Crystal & Space group & Case & Theory & Remark & Result & expt. \\
\hline
FrOsF6 & R-3m & - & HSE06 & - & highest spin magnetic moment among all atomic sites 1.727 Bohr magnetons & - \\
NiO & R-3m & -3% uniaxial strain along [1-100] & PBEsol+SOC & - & highest spin magnetic moment among all atomic sites 1.251 Bohr magnetons; magnitude of the largest atomic orbital magnetic moment 0.119 Bohr magnetons & unstrained NiO (rhombohedral, R-3m): ordered moment = 2 μB (for Ni, neutron diffraction) \\
RbVCl3 & P63/mmc & - & mTASK & not the ground state & highest spin magnetic moment among all atomic sites 2.788 Bohr magnetons & ordered moment = 2.3 μB (for V, extrapolated to 0 K) \\
K2MoF5 & P4/mmm & - & LDA & not the ground state & highest spin magnetic moment among all atomic sites 1.954 Bohr magnetons & - \\
ε-Fe3N & - & - & HSE12s & - & highest spin magnetic moment among all atomic sites 3.274 Bohr magnetons & ordered moment = 2 μB (powder, for Fe, SQUID magnetometry) \\
GdSiO & C2/m & - & r²SCANh & - & highest spin magnetic moment among all atomic sites 6.937 Bohr magnetons & - \\
CrN & I4/mmm & - & HSE06 & - & highest spin magnetic moment among all atomic sites 2.541 Bohr magnetons & CrN (phase not stated): ordered moment = 2.36 μB (for Cr, 4.2 K, low-temperature distorted phase, neutron diffraction) \\
MnSe & Cmc21 & - & PBEsol+U & - & highest spin magnetic moment among all atomic sites 4.527 Bohr magnetons & - \\
Sr2MnZnO2Se2 & Cm & on the lattice of Sr2MnZnO2S2 & LDA+U & - & highest spin magnetic moment among all atomic sites 4.405 Bohr magnetons & - \\
Fe2P2O7 & C2/m & - & LDA & - & highest spin magnetic moment among all atomic sites 3.726 Bohr magnetons & - \\
Fr2MoAgCl6 & Fm-3m & constrained to the Fr2MoAgBr6 lattice & r2SCAN & - & highest spin magnetic moment among all atomic sites 2.361 Bohr magnetons & - \\
K2BaMnBr6 & P-3m1 & - & LDA & - & highest spin magnetic moment among all atomic sites 4.265 Bohr magnetons & - \\
Mg2Sc2MoWO8 & C2/m & - & r2SCAN & not the ground state & highest spin magnetic moment among all atomic sites 1.584 Bohr magnetons & - \\
NiCrF6 & R-3 & constrained to the NiMoF6 lattice & r2SCAN & - & highest spin magnetic moment among all atomic sites 1.825 Bohr magnetons & - \\
FeSi & P63/mmc & - & MN12-SX & - & highest spin magnetic moment among all atomic sites 2.560 Bohr magnetons & - \\
CdV2Te4 & C2/m & constrained to the MgV2Te4 lattice & HSE06 & - & highest spin magnetic moment among all atomic sites 2.255 Bohr magnetons & - \\
CuSnF6 & P-1 & uniaxial strain ∥ [010]: -4.5%, transverse dimensions constant & MN15 & - & highest spin magnetic moment among all atomic sites 0.857 Bohr magnetons & - \\
NaMoGa2F6 & Fm-3m & - & PBEsol+SOC & - & highest spin magnetic moment among all atomic sites 2.476 Bohr magnetons; magnitude of the largest atomic orbital magnetic moment 0.075 Bohr magnetons & - \\
Ca2MnO3 & Immm & - & r²SCAN+rVV10 & - & highest spin magnetic moment among all atomic sites 4.395 Bohr magnetons & - \\
CuAgCoBr4 & I-4 & - & PBEsol & - & highest spin magnetic moment among all atomic sites 2.281 Bohr magnetons & - \\
NbV3Au4 & I4/mmm & - & LDA & doubtful: the run may have ended in a false, metastable or unconverged electronic or spin state & highest spin magnetic moment among all atomic sites 0.000 Bohr magnetons & - \\
Ba2VSbO6 & Fm-3m & - & LDA+U & - & highest spin magnetic moment among all atomic sites 1.938 Bohr magnetons & - \\
LiRuCl6 & P-1 & - & LDA & - & highest spin magnetic moment among all atomic sites 1.462 Bohr magnetons & - \\
CsNdO2 & R-3m & at 8 GPa & PBEsol & - & highest spin magnetic moment among all atomic sites 2.841 Bohr magnetons & - \\
ilmenite NiTiO3 & R-3 & -1% strain applied along the [0001] axis & r2SCAN & not the ground state & highest spin magnetic moment among all atomic sites 1.654 Bohr magnetons; ΔE vs. the undeformed cell 0.719 meV/atom; uniaxial stress σ (positive in tension) -2.291 GPa & unstrained NiTiO3 (trigonal, R-3): ordered moment = 2.2 μB (for Ni, 4.2 K) \\
LiFeF6 & R-3 & - & MS-PBEl & - & highest spin magnetic moment among all atomic sites 2.307 Bohr magnetons & - \\
Rb2NiBr5 & I4mm & - & PBE0 & - & highest spin magnetic moment among all atomic sites 1.035 Bohr magnetons & - \\
MgMnO3 & R-3 & - & HSE06 & not the ground state & highest spin magnetic moment among all atomic sites 2.755 Bohr magnetons & ordered moment = 2.527 μB (for Mn, 3 K, powder neutron diffraction) \\
VAu5 & Amm2 & - & HSE06 & - & highest spin magnetic moment among all atomic sites 2.698 Bohr magnetons & - \\
HfFeIrAl & F-43m & on the lattice of HfFeIrIn & revTPSS & - & highest spin magnetic moment among all atomic sites 0.000 Bohr magnetons & - \\
Gd3RbTl2S6 & C2/m & - & HSE06 & - & highest spin magnetic moment among all atomic sites 7.018 Bohr magnetons & - \\
Cr2InGaO6 & Pm & constrained to the Mo2InGaO6 lattice & r2SCAN & - & highest spin magnetic moment among all atomic sites 2.654 Bohr magnetons & - \\